Computed values

[HSE] Ta2Li (P21/m): V/N = 18.0 A^3/atom
[PBE0+SOC] stannite Cu2HgSiTe4 (I-42m), -0.8% uniaxial strain along [100]: V/N = 28.0 A^3/atom
[AM05] Mo1 Ni3 (P6₃/mmc): V/N = 11.4 A^3/atom [expt.: Mo1 Ni3 (Pmmn): volume = 11.90 Å³/atom (diffraction)]
[PET-MAD-S 1.6 (machine-learned potential)] Pb2Zn4S5Se (R3m): V/N = 24.4 A^3/atom
[r²SCAN] Ga2GeS (I-42d): V/N = 22.1 A^3/atom
[r²SCAN] Ba2 S2 Te2 Zr1 (I4/mmm): V/N = 31.9 A^3/atom
[HSE] TiSn2 (I4/mcm): V/N = 22.5 A^3/atom
[GGA-PBEsol] ferruccite (NaBF₄), at 4.5 GPa: V/N = 10.7 A^3/atom [expt.: NaBF4 (Cmcm) at ambient pressure: volume = 12.11 Å³/atom (diffraction)]
[DFT-LDA] C1 Se2 Ta1 V1 (P3m1): V/N = 15.3 A^3/atom
[GGA-PBEsol] As1 Ga4 P2 Sb1 (Pmm2): V/N = 22.6 A^3/atom
[r²SCAN] HfRhNiCu (Pmmm), -1.6% biaxial strain in the (001) plane: V/N = 13.6 A^3/atom
[HSE] ordered TaSi₀.₅Ge₁.₅ (P3m1): V/N = 23.1 A^3/atom
[r²SCAN] α-GeTe (R3m): V/N = 28.0 A^3/atom [expt.: GeTe (Fm-3m): volume = 27.27 Å³/atom (diffraction)]
[r2SCAN+D3(BJ)] Ge1 I1 K1 O6 (P312): V/N = 14.5 A^3/atom
[HISS] Ag3 Bi1 Se4 (C2/m): V/N = 23.5 A^3/atom
[GGA-PBEsol] Al1 In2 Ir3 (P4/mmm), biaxially strained by +1.2% in the (001) plane: V/N = 15.6 A^3/atom
[HSE12s+SOC] BaAu5Zn (I-4m2): V/N = 20.6 A^3/atom
[MACE-MPA-0 (machine-learned potential)] MnRh2Ga (Fm-3m), -1.5% uniaxial strain along [001]: V/N = 13.9 A^3/atom
[BLYP] Al1 Co2 Ge2 (P3̄m1): V/N = 14.6 A^3/atom
[MS-PBEl] Hf1 N3 Ti1 Zr1 (P3̄m1): V/N = 11.1 A^3/atom
[r²SCAN] Ac1 Cs2 La1 S3 Te1 (Pm): V/N = 36.8 A^3/atom
[vdW-DF] Hf1 Re1 S2 Te2 (P3m1): V/N = 25.9 A^3/atom
[GGA-PBEsol] Cd3 S2 Sn1 Te2 (P3m1), at 6 GPa: V/N = 27.3 A^3/atom
[vdW-DF2] Ga4Te5Se (Cm): V/N = 35.3 A^3/atom